{"compound": "GaAlPSb", "space_group": "#17", "method": "PBEsol", "speed of sound (longitudinal, polycrystalline) [km s⁻¹]": 5.204, "aggregate shear-wave velocity V_S [km s⁻¹]": 2.951, "Debye temperature from elastic constants [K]": 337.2}
{"compound": "A15 V3Pt", "system": "+0.75% uniaxial deformation along [110]", "method": "MEAM (force field)", "strain energy per atom [meV atom⁻¹]": 0.323, "σ (uniaxial, tension positive) [GPa]": 0.986}
{"compound": "Ba2Co2Zn", "space_group": "#166", "method": "SevenNet-0 (machine-learned potential)", "remark": "doubtful: it relaxed to a cell whose proportions differ from the given one's by over 8%; without LO-TO splitting", "highest-frequency Γ mode without LO–TO splitting [cm⁻¹]": 219}
{"compound": "MoCu2", "space_group": "#123", "method": "rev-vdW-DF2", "N(E) within ~0.2 eV of E_F [states/eV per atom]": 0.871}
{"compound": "TiRhCuSn", "space_group": "F-43m", "method": "HSE06", "enthalpy of formation [eV per atom]": -0.6}
{"compound": "Ta3S2", "space_group": "#139", "system": "constrained to the V3S2 lattice", "method": "rVV10", "remark": "doubtful: a control may not isolate what it is meant to, or may not be quite as described", "lowest zone-centre optic mode frequency (negative when imaginary) [cm⁻¹]": 90.74}
{"compound": "rutile SnO2", "space_group": "#136", "method": "r²SCAN-L", "volume [A^3/atom]": 12, "measured": "volume = 11.91 Å³/atom (diffraction)"}
{"compound": "InGaAlN3", "space_group": "#36", "method": "PET-MAD-S 1.6 (machine-learned potential)", "shear modulus (VRH average) [GPa]": 92.00, "modulus of elasticity (Hill average) [GPa]": 235.2, "ν_H": 0.278, "hardness (Vickers, empirical estimate) [GPa]": 13.89, "speed of sound (longitudinal, polycrystalline) [km s⁻¹]": 7.244, "aggregate shear-wave velocity V_S [km s⁻¹]": 4.015}
{"compound": "La2CoNiO6", "space_group": "R-3", "system": "+2.4% shear strain between [11-20] and [1-100]", "method": "MACE-MPA-0 (machine-learned potential)", "lowest zone-centre optic mode frequency (negative when imaginary) [cm⁻¹]": 37.52}
{"compound": "CaGeO3 perovskite", "space_group": "#62", "system": "-0.75% equibiaxial strain in (100)", "method": "r²SCAN", "ε(0)": 17, "measured": "CaGeO3 (perovskite, Pnma): static permittivity = 25 (approximate, decompressed high-pressure phase, infrared reflectivity)"}
{"compound": "Pb2SeTe", "space_group": "#12", "method": "GAM", "volume [A^3/atom]": 36}
{"compound": "CaAgCu", "space_group": "#129", "method": "AM05", "N(E) within ~0.2 eV of E_F [states/eV per atom]": 0.462}